Computed values

1. trigonal MgSe$_{3}$Sn$_{2}$ in #164: MACE-MPA-0 (machine-learned potential) cell volume per atom 26 Å^3/atom
2. tetragonal ordered LaMg$_{0.5}$Cd$_{0.5}$ in #123: PBEsol E$_{f}$ -0.2 eV/atom
3. Ga3Al2P2Sb3 in R3m: HSE06 (remark: without LO-TO splitting) maximum zone-center phonon frequency (no LO-TO splitting) 429 cm⁻¹
4. PdAlSn in F-43m: MS-B86bl cell volume per atom 20 Å^3/atom
5. cubic LaPtSb in #216: PBEsol (remark: without LO-TO splitting) maximum zone-center phonon frequency (no LO-TO splitting) 155 cm⁻¹
6. CSe2 in Cmce, at 4.5 GPa: LDA (remark: without LO-TO splitting) maximum zone-center phonon frequency (no LO-TO splitting) 1273 cm⁻¹
7. 2H-AlCuO$_{2}$ in #194, +1.6% equibiaxial strain in (10$\bar{1}$0): PBEsol cell volume per atom 10 Å^3/atom; vs observed: unstrained AlCuO2 (P63/mmc): volume = 9.99 Å³/atom (diffraction)
8. tetragonal CoRbSe$_{2}$ in #119: HISS calculated VBM–CBM gap 0.0 eV
9. Li3LaBi2 in P-3m1: PET-OMat-S (machine-learned potential) lowest optical-branch frequency at the BZ center (negative for an imaginary mode) 60.64 cm⁻¹
10. trigonal Cd$_{2}$SSe$_{2}$Zn in #156: PET-MAD-S 1.6 (machine-learned potential) cell volume per atom 21 Å^3/atom
11. tetragonal Ag$_{2}$Br$_{4}$Co in #121: HSE06 frequency of the highest optical mode at Γ in the computed cell 232.6 cm⁻¹, largest local magnetic moment (spin contribution) 2.664 Bohr magnetons
12. rhombohedral Ga$_{4}$P$_{4}$SZn in #160: PBEsol hole effective mass m$_{h}$* harmonically averaged over directions 0.252 mₑ
13. Lu4N3 in I4/mmm: r²SCAN+SOC E$_{f}$ -1.7 eV/atom
14. cubic O$_{4}$SiTi in #216: WC average electron effective mass 3.59 mₑ
15. tetragonal AuCuSe$_{4}$SiZn in #82: BEEF-vdW (remark: doubtful: the gap is so narrow that the bands may be inverted) average electron effective mass 0.04 mₑ
16. orthorhombic AlNi$_{2}$Y$_{2}$ in #71, fixed Er$_{2}$Ni$_{2}$Al cell: r2SCAN lowest optical-branch frequency at the BZ center (negative for an imaginary mode) 133.9 cm⁻¹
17. CuP in Cmcm, on the lattice of RuP: PBEsol mean density of states in a window of roughly ±0.2 eV centred on E$_{F}$ 0.399 states/eV per atom, orientationally averaged unscreened plasma frequency 6.601 eV, ρ$_{0λ}$ averaged over transport directions 9.759 10⁻¹⁶ Ω m²
18. tetragonal Sb$_{3}$SiTi$_{2}$ in #115: PBEsol stiffness matrix element C33 222.4 GPa, stiffness matrix element C44 66.80 GPa, orientationally averaged unscreened plasma frequency 2.904 eV, free-carrier plasma energy in the ab plane 3.391 eV, Drude plasma energy ħω_p along the c axis 1.520 eV, ρ$_{0λ}$ averaged over transport directions 24.23 10⁻¹⁶ Ω m²
19. tetragonal CdF$_{2}$Se$_{2}$Sr$_{2}$ in #115: LDA average high-frequency dielectric constant 5.131, long-wavelength refractive index n$_{∞}$ averaged over polarisation directions 2.265, signed birefringence (n$_{ε}$ − n$_{ω}$) -0.260, lowest optical-branch frequency at the BZ center (negative for an imaginary mode) 61.96 cm⁻¹
20. A15 PdV$_{3}$ in #223: PBEsol mean density of states in a window of roughly ±0.2 eV centred on E$_{F}$ 1.610 states/eV per atom, Voigt–Reuss–Hill shear modulus 84.91 GPa, polycrystalline Young's modulus (Hill) 225.3 GPa, stiffness matrix element C11 379.3 GPa, stiffness matrix element C12 135.0 GPa, stiffness matrix element C44 66.32 GPa
21. GaSBr in C2/m: HSE06+D3 density 3.636 g/cc, avg. NN distance r$_{NN}$ 2.288 angstrom, lattice constant a 14.42 angstrom, b 3.703 angstrom, cell length c 6.780 angstrom, conventional-cell β 113.5 deg
22. monoclinic Ge$_{3}$Hf$_{2}$N$_{8}$Si in #12: r²SCAN+D3(BJ)-ATM mixing enthalpy with respect to R$\bar{3}$m Si$_{3}$Ge$_{3}$N$_{8}$ and R$\bar{3}$m Hf$_{3}$Ge$_{3}$N$_{8}$ 114.6 meV/atom
23. TiIrGe in P-6m2, +1.5% uniaxial strain along [0001], other dimensions held: PET-OMat-S (machine-learned potential) lowest optical-branch frequency at the BZ center (negative for an imaginary mode) 103.6 cm⁻¹
24. tetragonal Ba$_{3}$O$_{4}$Pt in #139, -1% equibiaxial strain in (001): r2SCAN lattice constant a 6.335 angstrom, cell length c 7.154 angstrom, density 7.762 g/cc, avg. NN distance r$_{NN}$ 2.293 angstrom, minimum distance from Pt to its nearest neighbors 2.029 angstrom, d$_{max}$ from Pt to its first coordination shell 2.029 angstrom
25. monoclinic AlCoSi in #11, at p = 3 GPa: HSE06 cell volume per atom 13 Å^3/atom
26. rhombohedral AuK$_{3}$Se$_{2}$ in #167: PET-OMAD-S (machine-learned potential) E$_{f}$ -0.9 eV/atom
27. BiNbO4 in Cmc21, +1% biaxial strain in the (001) plane: PBEsol (remark: without LO-TO splitting) maximum zone-center phonon frequency (no LO-TO splitting) 858 cm⁻¹; vs observed: unstrained BiNbO4 (Pnna): highest zone-centre phonon = 894 cm⁻¹ (powder, Raman scattering at room temperature)
28. tetragonal CHf$_{2}$N$_{2}$Ti in #107: LDA mean density of states in a window of roughly ±0.2 eV centred on E$_{F}$ 0.314 states/eV per atom
29. gahnite (Al$_{2}$O$_{4}$Zn), -2% equibiaxial strain in (110): HSE06 calculated VBM–CBM gap 6.1 eV
30. rhombohedral MnS$_{2}$ in #166, +1.2% equibiaxial strain in (0001): N12 calculated VBM–CBM gap 0.0 eV; vs observed: unstrained MnS2 (Pa-3): band gap = 2.0 eV (approximate value quoted from Zhou et al.)
31. Au2ScF5 in Immm, at 6 GPa: r2SCAN cell volume per atom 14 Å^3/atom
32. monoclinic Au$_{2}$Mo in #15: r²SCAN+rVV10 (remark: without LO-TO splitting) maximum zone-center phonon frequency (no LO-TO splitting) 198 cm⁻¹